CsNaLu2Te4 (Cmcm)
functional: r2SCAN+rVV10
density: 6.21 g/cm³
energy above competing phases: 167 meV/atom
cohesive energy: 4.01 eV/atom

PdTl2In (Cmce), (100) surface
functional: learned potential, on a structure that it relaxed and DFT didn't
adsorption energy of H by a learned potential, on a structure that it relaxed and DFT didn't: 0.57 eV
adsorption energy of CO by a learned potential, on a structure that it relaxed and DFT didn't: -0.09 eV
adsorption energy of H less that of CO by a learned potential, on a structure that it relaxed and DFT didn't: 0.67 eV

Pr12In5As9 (P31m)
functional: r2SCAN+rVV10
density: 6.65 g/cm³
states at Fermi level: 0.424 per eV per atom

Y₃IrC (Pnma)
functional: DFT-r2SCAN
net magnetic moment: 0.00 μB/atom

NaNb3O8 (P21/m)
functional: r2SCANh
formation energy: -2.79 eV/atom

GaN (P4/nmm)
functional: r2SCAN+rVV10
volume: 12.0 Å³/atom
lab value: GaN (P63mc): volume 11.52 Å³/atom (diffraction)

MgGa₂N₂ (R-3m)
functional: DFT-r2SCAN
formation energy: -0.66 eV/atom

LaMgSiO₄F (C2/c)
functional: DFT-r2SCAN
density: 4.68 g/cm³
energy above competing phases: -8 meV/atom
cohesive energy: 6.33 eV/atom